DFT results

HISS gives Al$_5$P$_2$AsBi$_2$ [No. 119] a c$_{13}$ of 51.65 GPa, a c$_{33}$ of 106.7 GPa, a c$_{44}$ of 49.68 GPa, a ν$_H$ of 0.260, a polycrystalline P-wave velocity of 5.210 km/s and a shear sound speed (polycrystalline) of 2.969 km/s. DFT-PBEsol gives KMg$_4$Sb$_3$ [No. 123] a frequency of the lowest Γ-point optical mode (negative values denote imaginary frequencies) of 49.00 1/cm. DFT-PBEsol gives Hf$_3$TiRh$_4$As$_4$ [No. 215] a birefringence n$_∥$ − n$_⊥$ relative to the optic axis of 0.000. HISS gives ω-Nb [P6/mmm] a volume per atom of 18.3 Å^3/atom. Experimentally, Nb (Im-3m) has a volume of 18.56 Å³/atom (diffraction). DFT (r2SCAN) gives ZrNiSi [Pnma] (on the lattice of ZrPtSi) a mean density of states in a window of roughly ±0.4 eV centred on E$_F$ of 0.470 states/eV per atom. DFT (LDA) gives BaMg$_3$Te$_4$ [No. 221] (remark: doubtful: the cell and its end members may not have kept one structure) an energy relative to the composition-weighted average of BaTe and MgTe in their Fm$\bar{3}$m forms of 234.2 meV/atom. EV93 predicts that chalcopyrite CGSe has a theoretical electronic band gap of 0.61 eV. Measurements on it find a band gap of 1.68 eV (bulk). DFT (r2SCAN) gives LuSi$_2$TaO$_8$ [No. 119] (remark: doubtful: two programs disagree under PBEsol) a direction-averaged hole mass m$_h$ (harmonic mean) of 4.299 m_0. DFT-PBEsol gives cubic cesium cadmium trichloride an E$_f$ of -1.55 eV/atom. In experiments on CsCdCl3 (6-layer polytype, P63/mmc), the formation enthalpy is -873 kJ/mol, or -1.81 eV/atom (powder, 298.1 K, solution calorimetry). DFT-PBEsol gives TaAlPt$_4$ [No. 216] a mean density of states in a window of roughly ±0.2 eV centred on E$_F$ of 0.568 states/eV per atom. DFT-PBEsol predicts that Ba$_2$FeO$_2$F$_2$ [No. 139] has a c$_{13}$ of 63.01 GPa, a c$_{33}$ of 149.4 GPa, a c$_{44}$ of 41.31 GPa, a largest local magnetic moment (spin contribution) of 2.817 Bohr magnetons, a ν$_H$ of 0.286 and a polycrystalline P-wave velocity of 4.764 km/s. DFT (r2SCAN) predicts that wurtzite ZnTe [P63mc] (+2.4% biaxial strain in the (10-10) plane, other dimensions held) has a mean nearest-neighbour distance of 2.675 angstrom, a minimum distance from Zn to its nearest neighbors of 2.675 angstrom and a maximum first-shell Zn–neighbour separation r$_{max}$ of 2.707 angstrom.